Calculated properties

r2SCAN+U predicts that Ca2CoFeO6 (I4/m) has a largest atomic magnetic moment of 3.23 μB, a J_s of 0.76 T, a magnitude of the spin polarization at the Fermi level of 100 % and an energy of the lowest non-ferromagnetic order relative to the ferromagnetic state of 19 meV per magnetic atom. DFT (r2SCAN) gives rhombohedral LiNiCr3S6 (R3) (remark: the magnetic order is undecided) a largest atomic magnetic moment of 2.72 μB, a J_s of 0.07 T and an energy of the lowest non-ferromagnetic order relative to the ferromagnetic state of -42.1 meV per magnetic atom. r2SCAN+U+rVV10 gives rhombohedral manganese(I) chloride (R-3m) a largest atomic magnetic moment of 4.37 μB, a J_s of 0.00 T and an energy of the lowest non-ferromagnetic order relative to the ferromagnetic state of -311 meV per magnetic atom. r2SCAN+U predicts that cubic NiFeF6 (Fm-3m) has a largest atomic magnetic moment of 3.86 μB, a J_s of 0.64 T, a magnitude of the spin polarization at the Fermi level of 100 % and an energy of the lowest non-ferromagnetic order relative to the ferromagnetic state of 5 meV per magnetic atom. DFT (r2SCAN) predicts that SrEuRu4P4 (P4/mmm) has a largest atomic magnetic moment of 6.79 μB, a J_s of 0.44 T, a magnitude of the spin polarization at the Fermi level of 14 % and an energy of the lowest non-ferromagnetic order relative to the ferromagnetic state of 3 meV per magnetic atom. DFT (r2SCAN) gives rhombohedral CrSbO3 (R-3) a largest atomic magnetic moment of 2.36 μB, a J_s of 0.00 T and an energy of the lowest non-ferromagnetic order relative to the ferromagnetic state of -63 meV per magnetic atom. DFT (r2SCAN) predicts that KBaFe2O3N (P-1) has a largest atomic magnetic moment of 3.22 μB, a J_s of 0.00 T and an energy of the lowest non-ferromagnetic order relative to the ferromagnetic state of -584 meV per magnetic atom. DFT (r2SCAN) gives tetragonal Mn2OIBr (I4mm) a largest atomic magnetic moment of 3.96 μB, a J_s of 0.00 T and an energy of the lowest non-ferromagnetic order relative to the ferromagnetic state of -156.9 meV per magnetic atom. r2SCAN+rVV10 predicts that triclinic BaMn2F8 (P-1) (remark: the magnetic order is undecided) has a largest atomic magnetic moment of 3.17 μB, a J_s of 0.59 T and an energy of the lowest non-ferromagnetic order relative to the ferromagnetic state of 0.0 meV per magnetic atom. r2SCAN+U gives NaNiInF6 (P321) (remark: the magnetic order is undecided) a largest atomic magnetic moment of 1.75 μB, a J_s of 0.20 T and an energy of the lowest non-ferromagnetic order relative to the ferromagnetic state of 0.0 meV per magnetic atom. DFT (r2SCAN) gives BaFe2GeP (I4mm) a largest atomic magnetic moment of 2.51 μB, a J_s of 0.00 T, a magnitude of the spin polarization at the Fermi level of 0.0 % and an energy of the lowest non-ferromagnetic order relative to the ferromagnetic state of -144 meV per magnetic atom. r2SCAN+U+rVV10 predicts that triclinic FeNbI6 (P1) (remark: the magnetic order is undecided) has a largest atomic magnetic moment of 3.59 μB, a J_s of 0.00 T and an energy of the lowest non-ferromagnetic order relative to the ferromagnetic state of -1 meV per magnetic atom. r2SCAN+U gives orthorhombic CsKCoO3 (Ama2) a largest atomic magnetic moment of 2.84 μB, a J_s of 0.00 T and an energy of the lowest non-ferromagnetic order relative to the ferromagnetic state of -263 meV per magnetic atom. DFT-PBE predicts that tetragonal CrMo2O6 (P4_2/mnm) has a largest atomic magnetic moment of 1.98 μB, a J_s of 0.00 T, a magnitude of the spin polarization at the Fermi level of 0.0 % and an energy of the lowest non-ferromagnetic order relative to the ferromagnetic state of -15 meV per magnetic atom. r2SCAN+U+rVV10 gives tetragonal CoTeO4 (I4_1md) a largest atomic magnetic moment of 2.57 μB, a J_s of 0.00 T, a magnitude of the spin polarization at the Fermi level of 0.0 % and an energy of the lowest non-ferromagnetic order relative to the ferromagnetic state of -13 meV per magnetic atom. r2SCAN+rVV10 predicts that rhombohedral LiCuNi2O6 (R3) has a largest atomic magnetic moment of 0.87 μB, a J_s of 0.27 T and an energy of the lowest non-ferromagnetic order relative to the ferromagnetic state of 11 meV per magnetic atom. r2SCAN+U predicts that tetragonal CsMn2F6 (I-4m2) has a largest atomic magnetic moment of 4.09 μB, a J_s of 0.00 T and an energy of the lowest non-ferromagnetic order relative to the ferromagnetic state of -5 meV per magnetic atom. r2SCAN+rVV10 gives orthorhombic distrontium copper trioxide (Immm) a largest atomic magnetic moment of 0.45 μB, a J_s of 0.00 T and an energy of the lowest non-ferromagnetic order relative to the ferromagnetic state of -74 meV per magnetic atom. As measured, Sr2CuO3 (Immm) has an ordered moment of 0.06 μB (for Cu). r2SCANh predicts that Li2CoCrO4 (Imma) has a largest atomic magnetic moment of 2.40 μB, a J_s of 0.00 T and an energy of the lowest non-ferromagnetic order relative to the ferromagnetic state of -24 meV per magnetic atom. DFT-PBE gives tetragonal Nb4VRh3 (P-4m2) a largest atomic magnetic moment of 0.76 μB, a J_s of 0.10 T, a magnitude of the spin polarization at the Fermi level of 23 % and an energy of the lowest non-ferromagnetic order relative to the ferromagnetic state of 0.0 meV per magnetic atom. r2SCAN+U gives orthorhombic SrMn2O5 (Cmmm) a largest atomic magnetic moment of 2.47 μB, a J_s of 0.00 T and an energy of the lowest non-ferromagnetic order relative to the ferromagnetic state of -36 meV per magnetic atom. DFT-PBE gives orthorhombic chromium diantimonide (Pnnm) a largest atomic magnetic moment of 2.59 μB, a J_s of 0.00 T, a magnitude of the spin polarization at the Fermi level of 0.0 % and an energy of the lowest non-ferromagnetic order relative to the ferromagnetic state of -154.3 meV per magnetic atom. In experiments on CrSb2 (Pnnm), the ordered moment is 1.94 μB (marcasite/loellingite type, for Cr, 4 K, neutron diffraction). In experiments on CrSb2 (I4/mcm), the saturation moment per atom is 0.4 μB (saturation moment). DFT (r2SCAN) gives tetragonal Li2AgF6 (P4_2/mnm) a largest atomic magnetic moment of 0.39 μB, a J_s of 0.00 T and an energy of the lowest non-ferromagnetic order relative to the ferromagnetic state of -26 meV per magnetic atom. DFT (r2SCAN) predicts that triclinic NbMo3O8 (P1) (remark: the magnetic order is undecided) has a largest atomic magnetic moment of 0.29 μB, a J_s of 0.06 T and a magnitude of the spin polarization at the Fermi level of 7 %. DFT-PBE gives cubic UTcRuGa (F-43m) a largest atomic magnetic moment of 0.84 μB, a J_s of 0.12 T, a magnitude of the spin polarization at the Fermi level of 64 % and an energy of the lowest non-ferromagnetic order relative to the ferromagnetic state of 13 meV per magnetic atom. DFT (r2SCAN) predicts that tetragonal Ba2Fe2OTe2F2 (I4/mmm) has a largest atomic magnetic moment of 3.29 μB, a J_s of 0.00 T and an energy of the lowest non-ferromagnetic order relative to the ferromagnetic state of -28 meV per magnetic atom. r2SCAN+rVV10 gives rhombohedral NaCrBr3 (R3c) a largest atomic magnetic moment of 3.63 μB, a J_s of 0.36 T, a magnitude of the spin polarization at the Fermi level of 100 % and an energy of the lowest non-ferromagnetic order relative to the ferromagnetic state of 18.1 meV per magnetic atom. r2SCAN+rVV10 gives orthorhombic CoTeI (Pmmn) (remark: the magnetic order is undecided) a largest atomic magnetic moment of 0.54 μB, a J_s of 0.00 T, a magnitude of the spin polarization at the Fermi level of 0.0 % and an energy of the lowest non-ferromagnetic order relative to the ferromagnetic state of -3 meV per magnetic atom. DFT (r2SCAN) predicts that tetragonal MnAu4 (I4/m) has a largest atomic magnetic moment of 4.29 μB, a J_s of 0.60 T and a magnitude of the spin polarization at the Fermi level of 5 %. In the lab, it shows an ordered moment of 4.15 μB (for Mn, ordered alloy) and a saturation moment per atom of 0.83 μB (macroscopic magnetization). DFT (r2SCAN) predicts that cubic Rb2TcBr6 (Fm-3m) has a largest atomic magnetic moment of 2.22 μB, a J_s of 0.00 T and an energy of the lowest non-ferromagnetic order relative to the ferromagnetic state of -9 meV per magnetic atom. r2SCAN+U predicts that Ba3Fe3O7 (P4/mmm) has a largest atomic magnetic moment of 3.73 μB, a J_s of 0.00 T and an energy of the lowest non-ferromagnetic order relative to the ferromagnetic state of -194 meV per magnetic atom. r2SCAN+rVV10 predicts that Mn2TiO6 (P1) has a largest atomic magnetic moment of 2.45 μB, a J_s of 0.40 T and an energy of the lowest non-ferromagnetic order relative to the ferromagnetic state of -18 meV per magnetic atom.